Calculated properties

the LuScPt2Bi2(11-20) surface in R3m (film thickness 7.0 Å) was studied in DFT (PBE) (remark: doubtful), where its N(E) within ~0.2 eV of EF equals 0.290 states/eV per atom.

Within PET-OMat-S (machine-learned potential), PtAs2 in Pa-3 is found to have an E_form of -0.5 eV per atom. Experimentally, it has a formation enthalpy of -175.7 kJ/mol (powder, 298 K, torsion effusion decomposition pressures).

Within DFT (PBEsol), the Li2AuGa(110) surface in F-43m (film thickness 8.7 Å) is found to have an electron work function of 3.9 eV.

Within DFT-LDA, a neutral vacancy on the oxygen sublattice (V_O) (3-fold site) in InFeO3 in P63/mmc (cell size N_atoms = 30) is found to have an average outward displacement of the defect's nearest neighbors of 0.220 Å and a maximum atomic displacement in the host lattice of 0.220 Å.

Within PBEsol+D3(BJ), a nanosheet of 2H ε-GaSe (thickness of 2 layers) is found to have a CBM depth below vacuum of 4.1 eV. When GaSe (phase not stated) is measured, the electron affinity is 3.35 eV.

Within DFT (PBEsol), a neutral Cs vacancy in CsSeO4 in I41/amd (24-atom cell) is found to have an average outward displacement of the defect's nearest neighbors of 0.091 Å and a maximum atomic displacement in the host lattice of 0.411 Å.

Within MACE-MPA-0 (machine-learned potential), the neutral oxygen interstitial (O_i) in Mg3Zn5S4Se4 in Pm (vs. pure elements, 32 atoms/cell) is found to have an energy of formation of -0.9 eV.

Within DFT (PBEsol), As substituting for Ge (next to 1 Ge and 3 Sn) in SnGe3 in R3m (1 in 21) (remark: doubtful) is found to have a N(E) within ~0.4 eV of EF of 0.142 states/eV per atom.

The (001) surface of rock-salt NbC in Fm-3m (6.7 Å film) was studied in DFT (PBEsol), where its electron work function equals 3.6 eV. As measured, NbC (Fm-3m) has a work function of 3.8 eV.

Within SevenNet-l3i5 (machine-learned potential), an oxygen-on-nitrogen substitution (O_N) in Hf2ZrCN in R3m (sublattice concentration 1/7) is found to have a ΔE_sub of -1.4 eV.

zinc-blende ZnS was studied in DFT (PBEsol), where its V/N equals 19 Å³ per atom. Experimentally, it has a volume of 19.09 Å³/atom (diffraction).

Within SCAN, ordered CdSe0.25S0.75 in P-43m is found to have an excess enthalpy over a mechanical mixture of F-43m CdS and F-43m CdSe of 3.101 meV/atom.

Within DFT (PBE), a (001) surface slab of TiMo (~10 Å thick ({211} of the parent cubic lattice), outermost Ti replaced by Hf) is found to have a mean NN distance of 2.666 Å, a thickness between the outermost atoms of 8.954 Å and a separation between a replacement atom and the closest atom in the rest of the thin film of 2.670 Å.

Within DFT (PBE), the BaIn4(100) surface in I4/mmm (film thickness 9.9 Å) is found to have a N(E) within ~0.2 eV of EF of 0.493 states/eV per atom.

Within revPBE, the Si2CGe(11-20) surface in R3m (film thickness 7.0 Å) is found to have a N(E) within ~0.2 eV of EF of 0.212 states/eV per atom.

Within DFT (PBEsol), the 6R-CaSi2(11-20) surface (film thickness 3.9 Å) is found to have a surface formation energy of 1.0 J/m2.